First-principles data

Compound; Space group; System; experimental value; Method; Remark; Result
Ga5AlAs4Sb2; Pmm2; Ga-site Ge (Ge(Ga)) (site 2 of 5), 1 in 10; -; hybrid DFT (HSE06); -; "calculated width of the largest electronic gap close to EF 0.519 eV; calculated ε(lowest unoccupied) − ε(highest occupied) 0.000 eV"
zinc(II) oxide; P3m1; Zn-site Cd (Cd(Zn)) (site 4 of 5), 1 in 15; undoped ZnO (P63mc): band gap 3.37 eV (powder, 10 K, photoluminescence); hybrid DFT (HSE06); -; "calculated width of the largest electronic gap close to EF 2.267 eV; calculated ε(lowest unoccupied) − ε(highest occupied) 2.267 eV"
scandium sesquisulfide; Fddd; S-site Br (Br(S)) (site 2 of 2), 1 in 24; undoped Sc2S3 (Fddd): band gap 2.8 eV; r²SCAN+D3(BJ); -; "calculated width of the largest electronic gap close to EF 1.362 eV; calculated ε(lowest unoccupied) − ε(highest occupied) 0.000 eV"
Ga7As5Sb2; P1; neutral As on the Sb site (As(Sb)) (site 2 of 2), 28-atom cell; -; evGW0@r²SCAN; -; "calculated width of the largest electronic gap close to EF 1.004 eV; calculated ε(lowest unoccupied) − ε(highest occupied) 1.004 eV"
SnGeSi2O8; P-4; -; -; TASK; -; "calculated width of the largest electronic gap close to EF 5.839 eV; calculated ε(lowest unoccupied) − ε(highest occupied) 5.839 eV"
Cd5Zn3S6Te2; R3m; neutral S vacancy (V(S)) (site 5 of 6), 48-atom cell; -; hybrid DFT (HSE06); -; "calculated width of the largest electronic gap close to EF 0.349 eV; calculated ε(lowest unoccupied) − ε(highest occupied) 0.349 eV; cell spin magnetic moment 0.004 μ_B; maximum atom-resolved spin moment 0.000 μ_B"
Mg3S2Se; Cc; neutral Mg vacancy (site 3 of 3), 48-atom cell; -; hybrid DFT (HSE06); -; "calculated width of the largest electronic gap close to EF 2.576 eV; calculated ε(lowest unoccupied) − ε(highest occupied) 0.793 eV; cell spin magnetic moment 2 μ_B; maximum atom-resolved spin moment 0.596 μ_B"
In5P2AsSb2; I-4m2; In-site Pb (Pb(In)) (next to 2 P and 2 Sb), 1 in 25; -; r²SCAN+rVV10; -; "calculated width of the largest electronic gap close to EF 0.205 eV; calculated ε(lowest unoccupied) − ε(highest occupied) 0.000 eV"
Ga2Al3BN6; R3; neutral Al vacancy (V(Al)), 48-atom cell; -; B3LYP; -; "calculated width of the largest electronic gap close to EF 2.379 eV; calculated ε(lowest unoccupied) − ε(highest occupied) 1.816 eV; cell spin magnetic moment 3 μ_B; maximum atom-resolved spin moment 0.571 μ_B"
LiZnPO4; I-4; Sn substituting for P, 1 in 5; -; RS-DDH; doubtful: the run may have ended in a false, metastable or unconverged electronic or spin state; "calculated width of the largest electronic gap close to EF 4.473 eV; calculated ε(lowest unoccupied) − ε(highest occupied) 0.000 eV"
MgAuF5; P-1; -; -; HISS; doubtful; calculated width of the largest electronic gap close to EF 5.569 eV
In3Al5N8; Cm; -; -; DD-r²SCANH; -; "calculated width of the largest electronic gap close to EF 3.436 eV; calculated ε(lowest unoccupied) − ε(highest occupied) 3.436 eV"
MgCd2Zn3Te6; Pmm2; -; -; r²SCAN50; -; "calculated width of the largest electronic gap close to EF 4.421 eV; calculated ε(lowest unoccupied) − ε(highest occupied) 4.421 eV"
Ca3STe2; P-3m1; -; -; r²SCAN50; -; "calculated width of the largest electronic gap close to EF 4.293 eV; calculated ε(lowest unoccupied) − ε(highest occupied) 4.293 eV"
K2PdF3Cl; Amm2; neutral Cl on the Pd site (Cl(Pd)), 28-atom cell; -; DFT (r2SCAN); -; "calculated width of the largest electronic gap close to EF 1.731 eV; calculated ε(lowest unoccupied) − ε(highest occupied) 0.000 eV"
MgAs2O6; P-31m; neutral O vacancy (V(O)), 27-atom cell; -; HSEsol; -; "calculated width of the largest electronic gap close to EF 2.889 eV; calculated ε(lowest unoccupied) − ε(highest occupied) 2.889 eV"